V4HgO10 (space group Amm2), on the lattice of V4ZnO10
functional: r2SCAN
computed VBM–CBM gap: 0.00 eV

gamma-GaSe (space group R3m)
functional: vdW-DF3-opt1
computed VBM–CBM gap: 0.66 eV
observed: band gap = 2.1 eV (Photoluminescence)

cubic CsHgRbTe (space group F-43m)
functional: PBEsol+D3(BJ)
computed VBM–CBM gap: 1.87 eV

InGa3PSb3 (space group Amm2)
functional: HSE06
computed VBM–CBM gap: 0.62 eV

tetragonal strontium tin oxide, under uniaxial strain of -1.2% in the [110] direction
functional: HSE06
computed VBM–CBM gap: 3.62 eV
observed: unstrained SrSnO3 (Pnma): band gap = 4.0 eV (approximate value)

hexagonal Cu3GeTe2 (space group P6_3/mmc), using the Ni3GeTe2 cell parameters
functional: HSE06
computed VBM–CBM gap: 0.00 eV

monoclinic CrPdSe4 (space group P2/m), ISPIN = 1
functional: mBEEF
computed VBM–CBM gap: 0.00 eV

monoclinic Bi2OTi6 (space group C2/m)
functional: HSE06
computed VBM–CBM gap: 0.00 eV

triclinic C14H14Cl2N2OHg (space group P-1)
functional: M06-2X
computed VBM–CBM gap: 5.30 eV

tetragonal Hf6InPbZn4 (space group I4/mmm), biaxially strained by +3% in the (001) plane
functional: PBEsol
computed VBM–CBM gap: 0.00 eV

rhombohedral Au2CoGaSc4 (space group R-3m)
functional: PBEsol+DMFT
computed VBM–CBM gap: 0.00 eV

triclinic C4H4O2 (space group P-1), P = 2 GPa
functional: DSH
computed VBM–CBM gap: 7.12 eV